EuSnBr4 (R-3m) by r2SCAN+rVV10 => volume 35 Å³ per atom
NaSbF6 (P312) by DFT-PBEsol => volume 15 Å³ per atom [observed: NaSbF6 (Fm-3m): volume 17.13 Å³/atom (diffraction)]
ThGe2O6 (R32) by DFT-PBEsol => volume 11 Å³ per atom
SrPoO3 (Pnma) by DFT-r2SCAN => volume 16 Å³ per atom
V2O5 (C2/m) by r2SCAN+rVV10 => volume 12 Å³ per atom [observed: V2O5 (Pmmn): volume 12.65 Å³/atom (diffraction)]
Tl3(CO3)F (R3m) by r2SCAN+rVV10 => volume 17 Å³ per atom [observed: Tl3(CO3)F (P21/m): volume 18.27 Å³/atom (diffraction)]
TlLaSnTe3 (Imm2) by r2SCAN+rVV10 => volume 35 Å³ per atom
YbGa3 (I4/mmm) by DFT-r2SCAN => volume 19 Å³ per atom
Tl2GeSe3 (P-1) by r2SCAN+rVV10 => volume 29 Å³ per atom
InPS4 (I-4) by rev-vdW-DF2 => volume 24 Å³ per atom [observed: volume 23.87 Å³/atom (diffraction)]
Nb4C3 (Pm-3m) by r2SCAN+rVV10 => volume 12 Å³ per atom
BiBrF2 (Pmmn) by r2SCAN+rVV10 => volume 21 Å³ per atom